Simulation summary

DFT (r2SCAN) predicts that SrAlO2F (C2221) has a mean atomic volume of 14.1 Å³ per atom. SCAN predicts that the copper oxide Cu3O4 (Fm-3m, #225) has an E_form of -0.52 eV/atom. DFT (r2SCAN) predicts that the Zr-Co-Rh compound Zr2CoRh5 (P4/mmm, #123) has a bulk modulus B0 of 212 GPa. r2SCAN+U predicts that the copper oxide CuO2 (Pnnm, #58) has a bulk modulus B0 of 116 GPa. DFT (r2SCAN) predicts that ZrCo3Ge3 (I4/mmm) has an E_form of -0.25 eV/atom. r2SCAN+U gives the lanthanum cobalt indium oxide LaCoInO5 (C2/c, #15) an E_form of -2.05 eV/atom. DFT (r2SCAN) gives the copper zinc germanide Cu2ZnGe2 (R-3m, #166) a net magnetic moment μ of 0.00 μ_B/atom. DFT (r2SCAN) gives chalcopyrite BeSiN2 (I-42d) an E_form of -1.39 eV/atom. DFT (r2SCAN) gives Li6Mn2ON2S (Pc) a maximum local moment m_max of 3.16 Bohr magnetons, a saturation magnetization of 0.00 T and an energy by which FM order is favored over the best competing order of -359 meV per magnetic atom. DFT (r2SCAN) predicts that CaMgGe2 (Cmcm) has a mean atomic volume of 22.5 Å³ per atom. DFT (r2SCAN) gives the calcium zirconium carbide CaZr5C3 (P4/mmm, #123) a mean atomic volume of 17.8 Å³ per atom. DFT (r2SCAN) gives the manganese iron arsenide Mn2FeAs (Pmmm, #47) a net magnetic moment μ of 0.58 μ_B/atom. r2SCAN+rVV10 predicts that the potassium chromium selenide KCrSe2 (R-3m, #166) (remark: the magnetic order is undecided) has a net magnetic moment μ of 0.75 μ_B/atom. Experimentally, it has a saturation moment per atom of 0.6825 μB (in a saturating field, 2 K, vibrating-sample magnetometry). G0W0 with spin-orbit coupling gives Ba2GeTe2Se2 (Pnma) a computed band gap Eg of 2.08 eV. DFT (r2SCAN) predicts that CuGe2N3 (Cmc21) (no spin) has a mean atomic volume of 11.2 Å³ per atom. r2SCAN+rVV10 gives the beryllium tin sulfide Be4SnS4 (R-3m, #166) a net magnetic moment μ of 0.00 μ_B/atom. DFT (PBEsol) predicts that PrH3 (C2/m) has a bulk modulus B0 of 83 GPa. DFT (r2SCAN) gives RhPd2 (P-3m1) (remark: the magnetic order is undecided) a net magnetic moment μ of 0.27 μ_B/atom. DFT (r2SCAN) gives the strontium scandium zirconium nitride SrScZrN3 (P21/m, #11) a D_calc of 5.44 g/cm³, a ΔE vs. competing phases of 42 meV atom⁻¹ and a cohesive energy of 6.04 eV/atom. DFT (r2SCAN) gives Ti7Ni4SiB12 (Pmmm, #47) an E_form of -0.91 eV/atom. hybrid DFT (HSE06) gives KMgSb (P4/nmm) a computed smallest direct band-gap energy Eg,dir of 1.90 eV. DFT (r2SCAN) gives the copper iridium oxide CuIrO2 (P2/m, #10) a mean atomic volume of 11.4 Å³ per atom. r2SCAN+rVV10 predicts that the titanium platinum phosphide Ti3PtP2 (P-4m2, #115) has a mean atomic volume of 14.7 Å³ per atom. DFT (r2SCAN) predicts that the Co-Ga compound Co13Ga3 (Amm2, #38) has a shear modulus μ of 79 GPa and an elastic modulus of 208 GPa. DFT (r2SCAN) predicts that the chromium mercury carbide Cr2Hg2C (P-3m1, #164) has a net magnetic moment μ of 0.00 μ_B/atom. DFT (r2SCAN) gives CsHgTeO3 (R-3m, #166) a shear modulus μ of 8 GPa and an elastic modulus of 23 GPa. DFT (r2SCAN) predicts that the La-Ni-Al compound LaNiAl3 (I4mm, #107) has an E_form of -0.57 eV/atom. r2SCAN+U gives the sodium iron gallium oxide NaFeGa4O8 (Pm, #6) a net magnetic moment μ of 0.00 μ_B/atom. r2SCAN+rVV10 predicts that the chromium bismuth arsenide CrBi3As (C2/c, #15) (remark: the magnetic order is undecided) has a maximum local moment m_max of 2.85 Bohr magnetons, a saturation magnetization of 0.00 T, a Fermi-level spin polarization magnitude of 27 % and an energy by which FM order is favored over the best competing order of -119 meV per magnetic atom. DFT (r2SCAN) gives LiMnOs3 (P-1) a maximum local moment m_max of 3.70 Bohr magnetons, a saturation magnetization of 0.00 T, a Fermi-level spin polarization magnitude of 0.00 % and an energy by which FM order is favored over the best competing order of -226 meV per magnetic atom. DFT (r2SCAN) predicts that the chromium oxide Cr4O7 (P-1, #2) has a mean atomic volume of 9.7 Å³ per atom. r2SCAN+rVV10 gives the zirconium tungsten selenide ZrWSe4 (P1, #1) a net magnetic moment μ of 0.00 μ_B/atom.